c-BP, +0.8% [001] uniaxial strain; DFT (LDA); volume: 11.4 Å³/atom; vs observed: unstrained BP (F-43m): volume = 11.77 Å³/atom (diffraction)
zinc blende AlP, at 1 GPa; DFT-PBEsol; volume: 20.3 Å³/atom
GaBP2 (P-4m2, #115); PBE0@PBE; theoretical direct band gap: 1.685 eV
NiAs-type SnCu, at 6 GPa; DFT-r2SCAN; volume: 17.6 Å³/atom; vs observed: SnCu (P63/mmc) at ambient pressure: volume = 19.33 Å³/atom (diffraction)
defect chalcopyrite ZnGa2Te4; DFT-r2SCAN; electron band mass: 0.35 m_0
ordered Cs1.5Rb0.5PdC2 (Cm, #8); DFT-PBEsol; theoretical band gap: 1.65 eV
IrCuAl2 (P4/mmm); DFT-r2SCAN; density of states within about 0.2 eV of the Fermi energy: 0.253 states/eV per atom; Fermi-surface average of vF: 7.325 10⁵ m/s
ordered AlP0.25As0.75 (R3m, #160); DFT (LDA); mh* (harmonic average over directions): 0.269 m_0
BaCu2Se2 (I4/mmm, #139); PET-OMAD-S (machine-learned potential); elastic stiffness constant C44: 20.57 GPa; isotropic Poisson ratio (VRH): 0.324; longitudinal wave speed cL in a polycrystal: 3.668 km s⁻¹; aggregate shear-wave velocity VS: 1.870 km s⁻¹; Debye temperature from elastic constants: 227.3 K
wurtzite SiC, (0001) biaxial strain, ε = +3%; DFT-PBE; E(ε) − E(0): 31.71 meV per atom; average in-plane stress (tensile positive): 15.45 GPa
defect chalcopyrite CdAl2Se4; DFT-PBEsol; electron band mass: 0.18 m_0
ceria (CeO2) (Fm-3m), +0.75% biaxial strain in the (001) plane; DFT-HSE06; theoretical band gap: 3.44 eV; vs observed: unstrained CeO2 (Fm-3m): band gap = 3.19 eV
InAl2N3 (P3m1); r2SCAN+SOC; electron band mass: 0.23 m_0
AgPdSn2 (P-3m1, #164); DFT-PBEsol; elastic stiffness constant C13: 70.33 GPa; elastic stiffness constant C33: 149.1 GPa; elastic stiffness constant C44: 47.98 GPa; Drude plasma energy ħω_p averaged over directions: 6.891 eV; unscreened plasma energy in the basal plane: 7.381 eV; Drude ħω_p (c-axis component): 5.787 eV
ZnO, +0.75% [0001] uniaxial strain; WC (remark: without LO-TO splitting); top zone-centre optical mode: 547 cm-1; vs observed: unstrained ZnO (P63mc): highest zone-centre phonon = 551.7 cm⁻¹ (single crystal, 10 K, inelastic neutron scattering)
AuSn3 (Pm-3m); DFT-PBE (remark: without LO-TO splitting); top zone-centre optical mode: 109 cm-1